Simulation summary

When HgCd₂ZnSe₄ [#8] is calculated with PET-MAD-S 1.6 (machine-learned potential), the ΔE_f is -0.65 eV per atom.
We ran r2SCAN on Ag₂CsFrTe₂ [#164] and found that its ΔE_f is -0.77 eV per atom.
When BiSbV₂O₈ [#3] is calculated with HSE06, the ΔE_f is -1.95 eV per atom.
We ran HSE06 on NiFeHfSi₂ [#119] and found that its ΔE_f is -0.49 eV per atom.
When RhNaSe₂ [#166] is calculated with PBEsol, the ΔE_f is -0.68 eV per atom.
We ran LDA on Mg2Y [P6/mmm] and found that its ΔE_f is -0.08 eV per atom. Experiment gives Mg2Y (P63/mmc) a formation enthalpy of -42.61 kJ/mol (calorimetry).
We ran r2SCAN+D3(BJ)-ATM+SOC on AlRhSr₂ [#160] and found that its ΔE_f is -0.45 eV per atom.
When PbB2SiO6 [R-3] is calculated with LDA (remark: doubtful: it includes the strain energy of another functional's geometry), the ΔE_f is -2.61 eV per atom.
When Ti₃NbSi₂Ge₂ [#47] is calculated with r2SCAN, the ΔE_f is -0.44 eV per atom.
When Pb₂CaBr₆ [#12] is calculated with vdW-DF-C09, the ΔE_f is -1.80 eV per atom.
When AgLaO2 [P63/mmc] is calculated with LDA (remark: doubtful: it includes the strain energy of another functional's geometry), the ΔE_f is -2.23 eV per atom.
When Al₃RuMo₂ [#194] is calculated with rev-vdW-DF2 (remark: doubtful: it includes the strain energy of another functional's geometry), the ΔE_f is -0.28 eV per atom.
We ran WC on KAlH2 [Cmcm] and found that its ΔE_f is -0.26 eV per atom.
When SnAgBaNaTeS₃ [#1] is calculated with SCAN (remark: doubtful: it includes the strain energy of another functional's geometry), the ΔE_f is -1.06 eV per atom.
We ran LDA on Co₄As₃PSeS₃ [#146] (remark: doubtful: it includes the strain energy of another functional's geometry) and found that its ΔE_f is -0.64 eV per atom.
When MgHg₂CdSSe₃ [#6] is calculated with HSE06, the ΔE_f is -0.68 eV per atom.
We ran vdW-DF-C09 on RuMoTi₂ [#225] and found that its ΔE_f is -0.42 eV per atom.
When InBiSrBaS₅ [#36] is calculated with rev-vdW-DF2 (remark: doubtful: it includes the strain energy of another functional's geometry), the ΔE_f is -1.40 eV per atom.
When AlCuAg [#164] is calculated with HSE06, the ΔE_f is -0.08 eV per atom.
When Cs₂GeF₄Br₂ [#139] is calculated with HSE06, the ΔE_f is -2.34 eV per atom.
When BiAgFr₂Br₆ [#225] is calculated with r2SCAN+D3(BJ)-ATM, the ΔE_f is -1.46 eV per atom.
When SnAuPdZr [#216] is calculated with PBEsol, the ΔE_f is -0.58 eV per atom.
When AlSc2In [Pmmm] is calculated with MS2, the ΔE_f is -0.48 eV per atom.
We ran SCAN on GaTa₄C₂As [#187] and found that its ΔE_f is -0.55 eV per atom.
We ran PBEsol on Pb₃Cu₂GeAs₆ [#1] and found that its ΔE_f is 0.11 eV per atom.
When AlGa₂BP₄ [#121] is calculated with PBEsol, the ΔE_f is -0.37 eV per atom.
When Sn₅Ge₄Si [#82] is calculated with HSE06, the ΔE_f is 0.06 eV per atom.
When Na2SCl4IBr [I4] is calculated with PET-MAD-S 1.6 (machine-learned potential), the ΔE_f is -0.97 eV per atom.
When Ba₂TeSe₂S [#1] is calculated with r2SCAN, the ΔE_f is -1.57 eV per atom.
We ran PET-OMat-S (machine-learned potential) on MgNiSc [#189] and found that its ΔE_f is -0.28 eV per atom.
We ran r2SCAN on SnSi₉ [#82] and found that its ΔE_f is 0.04 eV per atom.
When Zn₅STe₄ [#82] is calculated with r2SCAN+rVV10, the ΔE_f is -0.61 eV per atom.